Computed values

1. ordered Sn0.5Si0.5ZrO4 [Cmm2, #35]: GGA-PBEsol ΔH_f -2.75 eV/atom
2. Rb2Au2I5Cl [Cm], -3% biaxial strain in the (100) plane: r²SCAN electron effective mass m* 0.14 m₀
3. YGa2Al2N5 [Cm, #8], cell parameters taken from YSc2Al2N5: GGA-PBE calculated minimum direct energy gap 1.566 eV
4. KCu4Se3 [P4/mmm, #123]: r²SCAN atomic volume 19.4 Å³ per atom
5. alpha′-NaV2O5, relaxed from the Pmn2_1 phase: r²SCAN atomic volume 12.1 Å³ per atom [expt.: volume = 12.25 Å³/atom (295 K, diffraction)]
6. MoIrGe2 [P21], -0.8% biaxial strain in the (001) plane: GGA-PBE density of electronic states g(E) within roughly 0.2 eV on either side of the Fermi level 0.629 states/eV per atom
7. CuPt-ordered In0.5Ga0.5Sb [R3m, #160], biaxial ε_∥ = +1.2%, (0001) plane: TPSS atomic volume 33.2 Å³ per atom
8. alpha-Ti [P63/mmc], -1.6% biaxial strain in the (10-10) plane: PET-MAD-S 1.6 (machine-learned potential) strain energy per atom 2.776 meV atom⁻¹, ⟨σ_∥⟩ (tension positive) -1.474 GPa